First-principles data

PET-MAD-S 1.6 (machine-learned potential) run on Pb3HgVP4 in P-43m (remark: without LO-TO splitting) finished: maximum zone-center phonon frequency (no LO-TO splitting) = 373 1/cm
LDA run on cubic SrTiO3 in Pm-3m, +2% biaxial strain in the (001) plane, other dimensions held (remark: without LO-TO splitting) finished: maximum zone-center phonon frequency (no LO-TO splitting) = 535 1/cm [expt.: unstrained SrTiO3 (cubic perovskite, Pm-3m): highest zone-centre phonon 546 cm⁻¹ (earlier experimental reports)]